Computed values

Task: estimate the Boltzmann equation in r2SCAN+rVV10 result for Ba3Zn2P4 in C2/m (remark: without scattering by electrons).
Answer: ratio of κL in the most conductive direction to that in the least conductive at 300 K (Boltzmann transport, r²SCAN) 1.41, lowest directional κL at 300 K (r2SCAN, phonon BTE) 1.95 W/m·K and directionally averaged lattice thermal conductivity κL at 300 K from the r2SCAN phonon BTE 2.34 W/m·K

Q: What does Boltzmann equation in r2SCAN+rVV10 give for Mg4CdTe5 in No. 156?
A: The ratio of κL in the most conductive direction to that in the least conductive at 300 K (Boltzmann transport, r²SCAN) is 1.68, the lattice thermal conductivity along the least conductive direction at 300 K (dispersion-corrected r2SCAN) is 3.95 W/m·K, the mean phonon Γ/ω at 300 K (r2SCAN BTE) is 1.20 % and the directionally averaged lattice thermal conductivity κL at 300 K from the r2SCAN phonon BTE is 5.74 W/m·K.

Task: estimate the Boltzmann equation in r2SCAN result for TiSn9O20 in No. 12.
Answer: ratio of κL in the most conductive direction to that in the least conductive at 300 K (Boltzmann transport, r²SCAN) 1.40, κ_lat along the lowest-conductivity axis (T = 300 K, r²SCAN) 20.0 W/m·K, mean phonon Γ/ω at 300 K (r2SCAN BTE) 0.97 % and directionally averaged lattice thermal conductivity κL at 300 K from the r2SCAN phonon BTE 23.84 W/m·K

Task: estimate the Boltzmann equation in r2SCAN result for Na5UO5 in No. 12 (remark: without scattering by spins).
Answer: ratio of κL in the most conductive direction to that in the least conductive at 300 K (Boltzmann transport, r²SCAN) 1.51, lowest directional κL at 300 K (r2SCAN, phonon BTE) 4.33 W/m·K and r²SCAN-calculated mean κph at 300 K 5.51 W/m·K

Q: What does Boltzmann equation in r2SCAN+rVV10 give for Ga4GeSb2Te in I-42m?
A: The ratio of κL in the most conductive direction to that in the least conductive at 300 K (Boltzmann transport, r²SCAN) is 1.14, the lowest directional κL at 300 K (r2SCAN, phonon BTE) is 12.33 W/m·K, the r2SCAN+vdW average phonon linewidth-to-frequency ratio at 300 K is 0.8 % and the directionally averaged lattice thermal conductivity κL at 300 K from the r2SCAN phonon BTE is 13.46 W/m·K.

Task: estimate the Boltzmann equation in r2SCAN+rVV10 result for In5SnSb3Te in No. 1 (remark: without scattering by electrons).
Answer: ratio of κL in the most conductive direction to that in the least conductive at 300 K (Boltzmann transport, r²SCAN) 1.04, lowest directional κL at 300 K (r2SCAN, phonon BTE) 5.58 W/m·K and average lattice thermal conductivity at 300 K (r2SCAN+rVV10) 5.69 W/m·K

Task: estimate the Boltzmann equation in r2SCAN+rVV10 result for Mg2ZnTe3 in Cc.
Answer: ratio of κL in the most conductive direction to that in the least conductive at 300 K (Boltzmann transport, r²SCAN) 1.14, lowest directional κL at 300 K (r2SCAN, phonon BTE) 9.39 W/m·K, mean phonon Γ/ω at 300 K (r2SCAN BTE) 0.90 % and average lattice thermal conductivity at 300 K (r2SCAN+rVV10) 9.97 W/m·K

Q: What does Boltzmann equation in r2SCAN+rVV10 give for CuIn2AsS2 in No. 119 (remark: without scattering by electrons)?
A: The ratio of κL in the most conductive direction to that in the least conductive at 300 K (Boltzmann transport, r²SCAN) is 1.59, the lowest directional κL at 300 K (r2SCAN, phonon BTE) is 4.61 W/m·K and the average lattice thermal conductivity at 300 K (r2SCAN+rVV10) is 6.4 W/m·K.

Task: estimate the Boltzmann equation in r2SCAN+rVV10 result for HgInAsSe in No. 160 (remark: without scattering by electrons).
Answer: ratio of κL in the most conductive direction to that in the least conductive at 300 K (Boltzmann transport, r²SCAN) 1.78, lowest directional κL at 300 K (r2SCAN, phonon BTE) 0.98 W/m·K and directionally averaged lattice thermal conductivity κL at 300 K from the r2SCAN phonon BTE 1.49 W/m·K

Task: estimate the Boltzmann equation in r2SCAN result for Gd6WO12 in No. 148 (remark: without scattering by spins).
Answer: ratio of κL in the most conductive direction to that in the least conductive at 300 K (Boltzmann transport, r²SCAN) 1.28, lowest directional κL at 300 K (r2SCAN, phonon BTE) 3.64 W/m·K, directionally averaged lattice thermal conductivity κL at 300 K from the r2SCAN phonon BTE 3.98 W/m·K and r2SCAN orientationally averaged lattice thermal conductivity κ_lat for 50 nm grains at 300 K 2.3 W/m·K

Q: What does Boltzmann equation in r2SCAN+rVV10 give for HgCdTeSe in No. 160 (remark: without scattering by electrons)?
A: The ratio of κL in the most conductive direction to that in the least conductive at 300 K (Boltzmann transport, r²SCAN) is 1.29, the lowest directional κL at 300 K (r2SCAN, phonon BTE) is 0.73 W/m·K and the average lattice thermal conductivity at 300 K (r2SCAN+rVV10) is 0.868 W/m·K.

Q: What does Boltzmann equation in r2SCAN give for In3CrO6 in No. 148 (remark: without scattering by spins)?
A: The ratio of κL in the most conductive direction to that in the least conductive at 300 K (Boltzmann transport, r²SCAN) is 1.18, the lowest directional κL at 300 K (r2SCAN, phonon BTE) is 12.19 W/m·K and the r²SCAN-calculated mean κph at 300 K is 13.7 W/m·K.

Task: estimate the Boltzmann equation in r2SCAN result for CdIn4Sb4Se in No. 160 (remark: without scattering by electrons).
Answer: ratio of κL in the most conductive direction to that in the least conductive at 300 K (Boltzmann transport, r²SCAN) 1.09, κ_lat along the lowest-conductivity axis (T = 300 K, r²SCAN) 6.09 W/m·K and directionally averaged lattice thermal conductivity κL at 300 K from the r2SCAN phonon BTE 6.45 W/m·K

Q: What does Boltzmann equation in r2SCAN give for Cu2CdIn2Se5 in No. 8 (remark: without scattering by electrons)?
A: The ratio of κL in the most conductive direction to that in the least conductive at 300 K (Boltzmann transport, r²SCAN) is 1.12, the lowest directional κL at 300 K (r2SCAN, phonon BTE) is 4.61 W/m·K and the directionally averaged lattice thermal conductivity κL at 300 K from the r2SCAN phonon BTE is 4.85 W/m·K.

Q: What does Boltzmann equation in r2SCAN+rVV10 give for chalcopyrite CuGaTe2?
A: The ratio of κL in the most conductive direction to that in the least conductive at 300 K (Boltzmann transport, r²SCAN) is 1.00, the lowest directional κL at 300 K (r2SCAN, phonon BTE) is 13.14 W/m·K, the r2SCAN+vdW average phonon linewidth-to-frequency ratio at 300 K is 1.0 % and the directionally averaged lattice thermal conductivity κL at 300 K from the r2SCAN phonon BTE is 13.15 W/m·K.
When CuGaTe2 (I-42d) is measured, the thermal conductivity is 6.7 W/(m K) (300 K, less the electrons' part, lattice part).

Q: What does Boltzmann equation in r2SCAN give for Cu6Zn3Sn3Se4S8 in No. 8?
A: The ratio of κL in the most conductive direction to that in the least conductive at 300 K (Boltzmann transport, r²SCAN) is 1.29, the lowest directional κL at 300 K (r2SCAN, phonon BTE) is 5.96 W/m·K, the r2SCAN average phonon linewidth-to-frequency ratio at 300 K is 2.3 % and the directionally averaged lattice thermal conductivity κL at 300 K from the r2SCAN phonon BTE is 6.79 W/m·K.

Q: What does Boltzmann equation in r2SCAN+rVV10 give for ErAsSe in No. 62 (remark: without scattering by electrons; metallic, and in good metals electrons carry most of the heat; the lattice part leaves out scattering by electrons, so may be too high)?
A: The ratio of κL in the most conductive direction to that in the least conductive at 300 K (Boltzmann transport, r²SCAN) is 3.09, the lowest directional κL at 300 K (r2SCAN, phonon BTE) is 2.81 W/m·K and the average lattice thermal conductivity at 300 K (r2SCAN+rVV10) is 6.44 W/m·K.

Task: estimate the Boltzmann equation in r2SCAN+rVV10 result for LiVCl4 in C2/m (remark: without scattering by spins).
Answer: ratio of κL in the most conductive direction to that in the least conductive at 300 K (Boltzmann transport, r²SCAN) 6.60, lowest directional κL at 300 K (r2SCAN, phonon BTE) 0.91 W/m·K and average lattice thermal conductivity at 300 K (r2SCAN+rVV10) 3.05 W/m·K

Task: estimate the Boltzmann equation in r2SCAN+rVV10 result for CdZnS2 in No. 115.
Answer: ratio of κL in the most conductive direction to that in the least conductive at 300 K (Boltzmann transport, r²SCAN) 1.12, lowest directional κL at 300 K (r2SCAN, phonon BTE) 12.44 W/m·K, r2SCAN+vdW average phonon linewidth-to-frequency ratio at 300 K 0.9 % and directionally averaged lattice thermal conductivity κL at 300 K from the r2SCAN phonon BTE 13.48 W/m·K

Task: estimate the Boltzmann equation in r2SCAN result for CuVF6 in No. 2 (remark: without scattering by spins).
Answer: ratio of κL in the most conductive direction to that in the least conductive at 300 K (Boltzmann transport, r²SCAN) 2.97, lowest directional κL at 300 K (r2SCAN, phonon BTE) 2.06 W/m·K, directionally averaged lattice thermal conductivity κL at 300 K from the r2SCAN phonon BTE 4.11 W/m·K and r2SCAN orientationally averaged lattice thermal conductivity κ_lat for 20 nm grains at 300 K 2.62 W/m·K

Q: What does Boltzmann equation in r2SCAN give for Cu2AlBS4 in No. 82?
A: The ratio of κL in the most conductive direction to that in the least conductive at 300 K (Boltzmann transport, r²SCAN) is 1.21, the lowest directional κL at 300 K (r2SCAN, phonon BTE) is 6.60 W/m·K, the r2SCAN average phonon linewidth-to-frequency ratio at 300 K is 2.0 % and the directionally averaged lattice thermal conductivity κL at 300 K from the r2SCAN phonon BTE is 7.07 W/m·K.

Q: What does Boltzmann equation in r2SCAN+rVV10 give for NdGaSb2 in No. 122 (remark: without scattering by electrons; metallic, and in good metals electrons carry most of the heat; the lattice part leaves out scattering by electrons, so may be too high)?
A: The ratio of κL in the most conductive direction to that in the least conductive at 300 K (Boltzmann transport, r²SCAN) is 2.84, the lowest directional κL at 300 K (r2SCAN, phonon BTE) is 1.66 W/m·K and the average lattice thermal conductivity at 300 K (r2SCAN+rVV10) is 3.7 W/m·K.

Task: estimate the Boltzmann equation in r2SCAN result for Mn2CrSbO6 in No. 14 (remark: without scattering by spins).
Answer: ratio of κL in the most conductive direction to that in the least conductive at 300 K (Boltzmann transport, r²SCAN) 1.28, lowest directional κL at 300 K (r2SCAN, phonon BTE) 3.81 W/m·K and r²SCAN-calculated mean κph at 300 K 4.22 W/m·K

Q: What does Boltzmann equation in r2SCAN give for Au2O3 in Fdd2?
A: The ratio of κL in the most conductive direction to that in the least conductive at 300 K (Boltzmann transport, r²SCAN) is 2.67, the lowest directional κL at 300 K (r2SCAN, phonon BTE) is 19.14 W/m·K, the r2SCAN average phonon linewidth-to-frequency ratio at 300 K is 0.6 % and the directionally averaged lattice thermal conductivity κL at 300 K from the r2SCAN phonon BTE is 36.28 W/m·K.

Q: What does Boltzmann equation in r2SCAN give for OsSn in No. 198?
A: The ratio of κL in the most conductive direction to that in the least conductive at 300 K (Boltzmann transport, r²SCAN) is 1.00, the lowest directional κL at 300 K (r2SCAN, phonon BTE) is 3.41 W/m·K, the r2SCAN average phonon linewidth-to-frequency ratio at 300 K is 1.5 % and the directionally averaged lattice thermal conductivity κL at 300 K from the r2SCAN phonon BTE is 3.41 W/m·K.

Q: What does Boltzmann equation in r2SCAN give for Y2CTe in No. 194 (remark: without scattering by electrons; metallic, and in good metals electrons carry most of the heat; the lattice part leaves out scattering by electrons, so may be too high)?
A: The ratio of κL in the most conductive direction to that in the least conductive at 300 K (Boltzmann transport, r²SCAN) is 1.14, the lowest directional κL at 300 K (r2SCAN, phonon BTE) is 5.31 W/m·K and the r²SCAN-calculated mean κph at 300 K is 5.56 W/m·K.

Task: estimate the Boltzmann equation in r2SCAN result for Ba2MnTe3 in No. 62 (remark: without scattering by spins).
Answer: ratio of κL in the most conductive direction to that in the least conductive at 300 K (Boltzmann transport, r²SCAN) 1.84, lowest directional κL at 300 K (r2SCAN, phonon BTE) 0.88 W/m·K, directionally averaged lattice thermal conductivity κL at 300 K from the r2SCAN phonon BTE 1.15 W/m·K and r2SCAN orientationally averaged lattice thermal conductivity κ_lat for 50 nm grains at 300 K 0.8 W/m·K

Q: What does Boltzmann equation in r2SCAN give for SrAu2O4 in No. 88?
A: The ratio of κL in the most conductive direction to that in the least conductive at 300 K (Boltzmann transport, r²SCAN) is 1.23, the lowest directional κL at 300 K (r2SCAN, phonon BTE) is 13.68 W/m·K, the r2SCAN average phonon linewidth-to-frequency ratio at 300 K is 0.9 % and the directionally averaged lattice thermal conductivity κL at 300 K from the r2SCAN phonon BTE is 14.73 W/m·K.

Q: What does Boltzmann equation in r2SCAN give for Sc2InO in Cmcm (remark: without scattering by electrons; metallic, and in good metals electrons carry most of the heat; the lattice part leaves out scattering by electrons, so may be too high)?
A: The ratio of κL in the most conductive direction to that in the least conductive at 300 K (Boltzmann transport, r²SCAN) is 2.94, the lowest directional κL at 300 K (r2SCAN, phonon BTE) is 4.73 W/m·K, the directionally averaged lattice thermal conductivity κL at 300 K from the r2SCAN phonon BTE is 10.46 W/m·K and the r2SCAN orientationally averaged lattice thermal conductivity κ_lat for 20 nm grains at 300 K is 4.45 W/m·K.

Task: estimate the Boltzmann equation in r2SCAN result for CdZn3S4 in No. 215.
Answer: ratio of κL in the most conductive direction to that in the least conductive at 300 K (Boltzmann transport, r²SCAN) 1.00, lowest directional κL at 300 K (r2SCAN, phonon BTE) 14.98 W/m·K, r2SCAN average phonon linewidth-to-frequency ratio at 300 K 1.5 % and directionally averaged lattice thermal conductivity κL at 300 K from the r2SCAN phonon BTE 14.98 W/m·K

Task: estimate the Boltzmann equation in r2SCAN result for TlMn2S4 in No. 10 (remark: without scattering by electrons or spins; metallic, and in good metals electrons carry most of the heat; the lattice part leaves out scattering by electrons, so may be too high).
Answer: ratio of κL in the most conductive direction to that in the least conductive at 300 K (Boltzmann transport, r²SCAN) 7.71, lowest directional κL at 300 K (r2SCAN, phonon BTE) 0.27 W/m·K and r²SCAN-calculated mean κph at 300 K 1.34 W/m·K

Q: What does Boltzmann equation in r2SCAN+rVV10 give for Ga4P3N in No. 38 (remark: without scattering by electrons)?
A: The ratio of κL in the most conductive direction to that in the least conductive at 300 K (Boltzmann transport, r²SCAN) is 1.46, the lowest directional κL at 300 K (r2SCAN, phonon BTE) is 17.61 W/m·K and the average lattice thermal conductivity at 300 K (r2SCAN+rVV10) is 21.3 W/m·K.